{"compound": "L10 NiFe", "space_group": "P4/mmm", "system": "at 6 GPa", "observed": "NiFe (P4/mmm) at ambient pressure: volume = 11.49 Å³/atom (diffraction)", "method": "PET-OMat-S (machine-learned potential)", "average volume per atom [A^3/atom]": 10.2}
{"compound": "CSi11", "space_group": "C2", "method": "LDA", "remark": "doubtful: the gap is so narrow that the bands may be inverted", "directionally averaged hole effective mass (harmonic mean) [mₑ]": 0.245}
{"compound": "AlIrPt", "space_group": "No. 156", "method": "PBEsol", "(ρλ)_ab [10⁻¹⁶ Ω m²]": 7.459, "ρ0λ along c [10⁻¹⁶ Ω m²]": 37.74}
{"compound": "1T-SSeSn", "system": "-1.2% biaxial strain parallel to (0001)", "method": "PBE+D3(BJ)", "perpendicular strain ε⊥ along the (0001) normal [%]": 1.150}
{"compound": "Fe5Ni", "space_group": "No. 65", "system": "[100] axis strained uniaxially by +1%", "method": "PBEsol", "magnetic moment per atom [Bohr magnetons per atom]": 1.92}
{"compound": "Pt2SSe3", "system": "sheet, +2.4% biaxial strain in its plane", "method": "PBEsol", "energy relative to the unstrained structure [meV per atom]": 13.12, "average in-plane stress σ2D (+ tensile, − compressive) [N/m]": 2.231}
{"compound": "Cu2IrNi", "space_group": "No. 99", "method": "PBEsol", "density of electronic states g(E) within roughly 0.2 eV on either side of the Fermi level [states/eV per atom]": 1.045, "average vF [10⁵ m/s]": 2.785, "directionally averaged bare plasma frequency [eV]": 5.099, "ħω_p,ab [eV]": 5.579, "ħω_p,c [eV]": 3.967, "orientation-averaged ρλ product [10⁻¹⁶ Ω m²]": 7.512}
{"compound": "OPb", "system": "2D slab, +2% uniaxial strain along the shortest lattice vector, other dimensions fixed", "method": "PBE0@PBE", "EA [eV]": 1.64}
{"compound": "Ga2InN3", "space_group": "No. 8", "system": "ε_biax = +2% in the (100) plane, all other strains zero", "method": "SevenNet-0 (machine-learned potential)", "energy relative to the unstrained structure [meV per atom]": 11.14, "average in-plane stress (tensile positive) [GPa]": 6.509}
{"compound": "CrMoN2", "space_group": "Pmm2", "method": "MACE-MPA-0 (machine-learned potential)", "min. optical phonon freq. at Γ (imag. as negative) [cm^-1]": 169.9}
{"compound": "tetragonal perovskite O3PbTi", "system": "[110] axis strained uniaxially by +0.8%", "method": "HSEsol", "computed Eg [eV]": 2.82}
{"compound": "Al2In3N6Sc", "space_group": "No. 157", "method": "PET-MAD-S 1.6 (machine-learned potential)", "average volume per atom [A^3/atom]": 13.5}
{"compound": "CuO6Pb2Te", "space_group": "No. 87", "system": "+2% biaxial strain parallel to (001)", "method": "r2SCAN+rVV10", "magnetic moment per atom [Bohr magnetons per atom]": 0.10}
{"compound": "EuScMn4P4", "space_group": "P2/m", "method": "PBEsol", "average volume per atom [A^3/atom]": 15.4}
{"compound": "Hf4ZrC2N3", "space_group": "Imm2", "system": "+1% biaxial strain in the (001) plane", "method": "PBE", "density of electronic states g(E) within roughly 0.2 eV on either side of the Fermi level [states/eV per atom]": 0.271, "energy relative to the unstrained structure [meV per atom]": 3.933, "average in-plane stress (tensile positive) [GPa]": 5.348}
{"compound": "Cd2MnSiO6", "space_group": "Fm-3m", "method": "PBE", "remark": "not the ground state", "computed Eg [eV]": 0.46}